Calculated properties

α-WO3 [P4/nmm, tetragonal] by HSE06 → calculated E_g^dir 1.74 eV, calculated band-gap energy (incl. SOC) 1.70 eV [expt.: WO3 (P21/c): smallest direct gap = 3.5 eV (direct optical gap, photoelectrochemical), band gap = 2.7 eV (n-type)]
(010) AgS2 surface [P2_1/c, monoclinic] by r²SCAN → r2SCAN E_ads(H2, molecular) -0.07 eV
(151) GaTiSi surface [Cmcm, orthorhombic] by RPBE (remark: on (151), next to Si and Ti) → RPBE activation energy for N2 dissociation from the gas phase 0.54 eV, RPBE energy barrier for N2 dissociation from the molecularly adsorbed state 1.00 eV, E_TS for N2 dissociation in RPBE 0.544 eV, RPBE dissociative adsorption energy of N2 (adjacent fragments) -1.14 eV
Cr2SiO4 [Fddd] by r²SCAN → average volume per atom 11 Å³/atom [expt.: volume = 10.89 Å³/atom (diffraction)]
BaRhAs [P63/mmc] by r²SCAN+rVV10 → modulus of rigidity 23 GPa, Young's modulus E 63 GPa
NbSr2O4 [I4/mmm, tetragonal] by r²SCAN+rVV10 → calculated band-gap energy 0.0 eV
CoZnSi2O6 [C2/c, monoclinic] by r²SCAN+U → enthalpy of formation -2.5 eV/atom
(100) NiGeSb surface [P2_1/c, monoclinic], spin-restricted by r²SCAN+rVV10 → workfunction 4.8 eV
AuIn31Te16Se32 [Cm] by r²SCAN+rVV10 → largest site-resolved magnetic moment 0.31 μ_B, magnetization 0.00 T, min(E_non-FM) − E_FM -3 meV per magnetic atom
(21-30) Al3CoGd3Si2 surface [P-62m, hexagonal] by r²SCAN → γ_surf 1.4 J m-2
B-type Sm2O3 by G0W0@r²SCAN (remark: 4f levels left out) → calculated direct–fundamental quasiparticle gap difference (G₀W₀, electron–hole interaction neglected) 0.14 eV
Sb3Se4 [R-3m], (01-15) surface by r²SCAN+rVV10 → γ_surf 0.1 J m-2
(100) AlW3 surface [Pm-3n, cubic] by r²SCAN → γ_surf 3.2 J m-2
Zr2Nd2O7 [Fd-3m, cubic], element: O, face: (1 1 0) by r²SCAN → formation energy of a surface O vacancy 3.83 eV
Ba3In2O5Cl2 [I4/mmm], (001) surface by r²SCAN → γ_surf 0.1 J m-2
Mn3In2Cl8 [R-3m] by r²SCAN+U+rVV10 → ⟨γ⟩_Wulff 0.19 J m-2, relative area of the most exposed facet family in the Wulff construction 48 %, flatness of the Wulff construction 2.22, Wulff shape elongation 1, equilibrium crystal shape (ECS) sphericity Ψ 0.83, formation energy of a 5-nanometer particle -1.346 eV/atom